{"formula": "Li4Mn2TiSnO8", "sg": "P2221, #17", "xc": "r2SCAN+U", "calculated Eg [eV]": 2.19}
{"formula": "BaAu2O4", "sg": "I41/a, #88", "xc": "r²SCAN", "calculated Eg [eV]": 1.82}
{"formula": "Mg2CdO3", "sg": "P-3m1, #164", "xc": "HSE", "calculated Eg [eV]": 3.66}
{"formula": "Cs2UO4", "sg": "I4/mmm, #139", "xc": "r2SCAN+rVV10", "calculated Eg [eV]": 2.05}
{"formula": "La2Si2O7", "sg": "P21/m", "xc": "HSE", "calculated Eg [eV]": 6.69}
{"formula": "Na4GaVN4", "sg": "P21212, #18", "xc": "r²SCAN", "calculated Eg [eV]": 1.94}
{"formula": "CsPt6Te2", "sg": "Fmmm", "xc": "r2SCAN+rVV10", "calculated Eg [eV]": 0.00}
{"formula": "CaSc2O4", "sg": "Pnma, #62", "xc": "r2SCAN+rVV10", "calculated Eg [eV]": 4.01}
{"formula": "Cu3ZnGa2Si5AsP12", "sg": "P1, #1", "xc": "r²SCAN", "calculated Eg [eV]": 0.81}
{"formula": "GaOF", "sg": "P41212, #92", "case": "non-spin-polarized", "xc": "r2SCAN+rVV10", "calculated Eg [eV]": 3.52}
{"formula": "KPb2BiSe2S2", "sg": "C2/m", "xc": "HSE06 with spin-orbit coupling", "calculated Eg [eV]": 0.79}
{"formula": "Li2CuPO4", "sg": "Pmn21, #31", "xc": "HSE", "calculated Eg [eV]": 3.63}
{"formula": "AgCuTa2O6", "sg": "C2/m, #12", "xc": "HSE", "calculated Eg [eV]": 3.47}
{"formula": "γ-MnSe", "xc": "HSE", "calculated Eg [eV]": 3.33, "measured": "MnSe (P63mc): band gap = 3.5 eV (nanostructure, optical gap)"}
{"formula": "B2ONF", "sg": "Cmcm, #63", "xc": "HSE", "calculated Eg [eV]": 6.66}
{"formula": "V2W8Mo2O35", "sg": "C2", "xc": "DD-RSH-CAM with spin-orbit coupling", "calculated Eg [eV]": 3.83}